DFT results

NaK2Cl3 in P-3m1, +1.5% biaxial strain in the (0001) plane ({111} of the parent cubic lattice); PBE0; calculated widest DOS gap near the Fermi level E_F: 7.144 eV; calculated occupied-unoccupied gap: 7.144 eV
Mo2Se3Te in P3m1, at a (0001) biaxial strain of -1.5%; HSE06@PBE; calculated widest DOS gap near the Fermi level E_F: 1.099 eV; calculated occupied-unoccupied gap: 1.099 eV [experiment: Mo2Se3Te (alloy, P63/mmc): optical gap = 1.42 eV (1 layer, photoluminescence peak)]